DFT results

crystal; space group; system; method; remark; result; experiment
SnSiGe2; I-42d; (110) surface, 4.2 Å film, hydrogen-capped; LDA; doubtful: it includes the strain energy of another functional's geometry; γ (relative to bulk and molecular H2) 0.172 J/m²; -
AlGaN2; P3m1, no. 156; neutral nitrogen antisite on the aluminum site, relative to the pure elements, supercell of 36 atoms; r2SCAN; doubtful: it includes the strain energy of another functional's geometry; energy of formation 10.0 eV; -
Ga2PSb; R3m; (11-20) surface, 6.2 Å film; PET-OMAD-S (machine-learned potential); -; surface energy γ 0.6 J/m²; -
Hf2NbZr3Zn6; Cmm2, no. 35; -; PBE; -; enthalpy of formation -0.1 eV/atom; -
BiSbTe3; P2/m, no. 10; sheet, 1L nanosheet; PBE+D4; -; conduction band minimum below the vacuum level 3.5 eV; -
CoCuAl2; P4/mmm; (110) surface, 6.1 Å film; PBEsol; -; surface energy γ 1.8 J/m²; -
GeCrTe3; -; sheet; HSE06; -; conduction band minimum below the vacuum level 4.2 eV; -
InGa2P3(10-10); P63mc, no. 186; 6.8 Å thick film; AM05; doubtful: it includes the strain energy of another functional's geometry; surface energy γ 0.6 J/m²; -
NiCuZn2(110); P4/mmm, no. 123; 3.8 Å thick film; PBE; -; "mean nearest-neighbour (NN) spacing 2.471 Å; z_max − z_min of the slab's atomic positions 2.215 Å; shortest interatomic distance 2.416 Å"; -
nickel monosilicide(100); Pmmn, no. 59; 13.3 Å thick film; optB88-vdW; doubtful: it includes the strain energy of another functional's geometry; surface energy γ 1.6 J/m²; -
PtPd5Si3; Cm, no. 8; neutral palladium vacancy (site 3 of 3), 27-atom supercell; PBEsol; -; "average outward relaxation of the first-neighbor shell around the defect 0.000 Å; maximum host-atom displacement 0.181 Å"; -
ReMoW2S8; -; sheet; PBEsol; -; "unit cell dimension a 6.244 Å; lattice parameter b 10.90 Å; vertical distance between the top and bottom atoms 3.285 Å"; -
wurtzite BAs; P63mc; neutral B vacancy, 36-atom cell, B-rich; LDA; doubtful: it includes the strain energy of another functional's geometry; energy of formation 2.3 eV; -
gallium(II) sulfide; R-3m, no. 166; sheet, 1L nanosheet; HSE06@PBE; -; calculated minimum direct energy gap 3.538 eV; GaS (3-layer polytype, R-3m): band gap = 2.55 eV (film, room-temperature photoluminescence)
Y2PtZn; P4/mmm, no. 123; -; PBEsol; -; calculated Eg 0.0 eV; -
In3Al2P4Sb; Cm; (010) surface, 6.2 Å film; PBEsol; -; conduction band minimum below the vacuum level 4.8 eV; -